{"formula": "ZrCaSiGeO7", "sg": "P1, triclinic", "case": "-1.6% (001) biaxial strain", "xc": "SG4", "calculated energy gap [eV]": 4.62}
{"formula": "Al3B3Sb4As2", "sg": "P3m1, trigonal", "xc": "HSE", "incompressibility [GPa]": 78}
{"formula": "MgSb2O6", "sg": "P-421m", "xc": "SCAN", "CBM effective mass [mₑ]": 0.24}
{"formula": "Sr2GeO4", "sg": "Fddd, orthorhombic", "case": "+1.6% strain applied along the [100] axis", "xc": "r²SCAN", "cell volume per atom [A^3/atom]": 16.2}
{"formula": "NaCl-type CdS", "xc": "r²SCAN", "density ρ [g/cc]": 5.896, "⟨dNN⟩ [angstrom]": 2.730, "a [angstrom]": 5.460, "mean distance d_avg of the 6 nearest atoms from the Cd site [angstrom]": 2.730, "measured": "a = 5.464 Å (powder); CdS (greenockite, P63mc): density 4.9 g/cm³ (298 K)"}
{"formula": "IrBa2C6", "sg": "Fm-3m, cubic", "xc": "HSE", "cell volume per atom [A^3/atom]": 13.6}
{"formula": "ScHSSe", "sg": "Cmc2_1, orthorhombic", "case": "+2% (010) biaxial strain", "xc": "r2SCAN+rVV10", "E(ε) − E(0) [meV atom⁻¹]": 5.736, "⟨σ∥⟩ (tension positive) [GPa]": 2.086}
{"formula": "W3Se3S2Te", "sg": "Cm", "xc": "HSE06+D3", "a [angstrom]": 5.643, "b-axis lattice constant [angstrom]": 9.777, "unit cell dimension c [angstrom]": 6.888, "density ρ [g/cc]": 8.940, "⟨dNN⟩ [angstrom]": 2.468, "lattice angle β of the conventional cell [degrees]": 106.6}
{"formula": "Mo2VPt2Se10", "sg": "P-3m1, trigonal", "xc": "r2SCAN+rVV10", "net spin moment [μB per atom]": 0.08}
{"formula": "GaBr2", "sg": "C2/m, monoclinic", "xc": "HSE", "onset of the high-absorption region (α ≥ 10/μm) [eV]": 3.882, "reflectivity at 589 nm [%]": 12.17, "index of refraction at 589 nm": 2.071, "k (589 nm)": 0.000, "index of refraction at 193 nm": 2.192, "k (193 nm)": 1.050}
{"formula": "Ni3Rh2", "sg": "Immm, orthorhombic", "case": "-1.5% (001) biaxial strain", "xc": "GGA-PBEsol", "a [angstrom]": 2.562, "b-axis lattice constant [angstrom]": 3.458, "unit cell dimension c [angstrom]": 13.02, "density ρ [g/cc]": 11.00, "⟨dNN⟩ [angstrom]": 2.506, "shortest Ni nearest-neighbour distance [angstrom]": 2.479}
{"formula": "Mo2Ag3CuTe8", "sg": "F222, orthorhombic", "xc": "rev-vdW-DF2", "cell volume per atom [A^3/atom]": 30.5}
{"formula": "NbTa2N3", "sg": "P-6, hexagonal", "xc": "PET-OMat-S (machine-learned potential)", "remark": "without LO-TO splitting", "highest optical phonon frequency at Γ [cm-1]": 651}
{"formula": "WHfO5", "sg": "C2/m, monoclinic", "xc": "HSE06@PBE", "calculated lowest direct bandgap [eV]": 3.994}
{"formula": "SnGeBi4Se8", "case": "sheet, strained +1% along both in-plane axes", "xc": "r2SCAN+rVV10", "remark": "doubtful: the gap is so narrow that the bands may be crossed or inverted", "calculated lowest direct bandgap [eV]": 0.335}
{"formula": "NiSr3N2O", "sg": "P4/mmm, tetragonal", "xc": "GGA-PBEsol", "remark": "not the ground state", "DOS within ~0.2 eV of EF [states/eV per atom]": 0.245, "spin polarisation in the vicinity of the Fermi level [%]": -8.62, "largest local spin magnetic moment μ_spin [Bohr magnetons]": 0.902}
{"formula": "ScGaCu2S4", "sg": "I-4, tetragonal", "xc": "GGA-PBEsol", "calculated energy gap [eV]": 1.31}
{"formula": "Sc5Al", "sg": "P-62m", "xc": "HSE", "DOS within ~0.2 eV of EF [states/eV per atom]": 1.015}
{"formula": "Ni5Pt2Co", "sg": "I4/mmm, tetragonal", "case": "-1.5% strain applied along the [001] axis", "xc": "EAM (force field)", "E(ε) − E(0) [meV atom⁻¹]": 0.510, "σ (uniaxial, tension positive) [GPa]": -0.897}
{"formula": "AgGe2Te3", "sg": "C2/c, monoclinic", "case": "-1% (010) biaxial strain", "xc": "r²SCAN", "distance from Ge to its farthest first-shell neighbor [angstrom]": 3.023, "(010) out-of-plane strain [%]": 0.955}
{"formula": "GaIn3As2Sb2", "sg": "Pmm2, orthorhombic", "case": "+1.5% (001) biaxial strain", "xc": "GGA-PBEsol", "cell volume per atom [A^3/atom]": 30.3}
{"formula": "Zn4Mg3Se3Te4", "sg": "R3m", "xc": "GGA-PBEsol", "direction-averaged hole mass mh (harmonic mean) [mₑ]": 0.330}
{"formula": "InAlFe3Si3", "sg": "P-1, triclinic", "case": "-2% (001) biaxial strain", "xc": "GGA-PBEsol", "cell volume per atom [A^3/atom]": 12.4}
{"formula": "TaRh", "sg": "P4/mmm", "xc": "GGA-PBEsol", "E_form [eV per atom]": -0.48}
{"formula": "AlAg4", "sg": "R-3m, rhombohedral", "xc": "AM05", "DOS within ~0.2 eV of EF [states/eV per atom]": 0.283}
{"formula": "Ca3Cu2O5", "sg": "Immm", "case": "-1% biaxial strain in the (010) plane", "xc": "r²SCAN", "distance from O to its farthest first-shell neighbor [angstrom]": 1.923, "(010) out-of-plane strain [%]": 0.613}
{"formula": "Cs3VO4", "sg": "Imm2", "xc": "GGA-PBEsol", "E_form [eV per atom]": -2.20}
{"formula": "AlMn", "sg": "Pm-3m, cubic", "case": "+1.6% (001) biaxial strain", "xc": "GGA-PBEsol", "net spin moment [μB per atom]": 0.93}
{"formula": "Al2Ti5C3", "sg": "R-3m, rhombohedral", "xc": "SevenNet-l3i5 (machine-learned potential)", "cell volume per atom [A^3/atom]": 13.3}
{"formula": "SnTi2HfS8", "sg": "P3m1, trigonal", "case": "at a pressure of 2 GPa", "xc": "r2SCAN+D3(BJ)", "direction-averaged hole mass mh (harmonic mean) [mₑ]": 0.814}
{"formula": "AlGaBP3", "sg": "Imm2, orthorhombic", "xc": "r²SCAN", "density ρ [g/cc]": 3.213, "⟨dNN⟩ [angstrom]": 2.203, "a [angstrom]": 3.599, "b-axis lattice constant [angstrom]": 3.617, "unit cell dimension c [angstrom]": 15.92, "mean distance d_avg of the 4 nearest atoms from the Ga site [angstrom]": 2.310}
{"formula": "La2Mn17", "sg": "R-3m", "xc": "PET-OMat-S (machine-learned potential)", "lowest zone-center optical phonon frequency (negative if imaginary) [cm-1]": 87.31}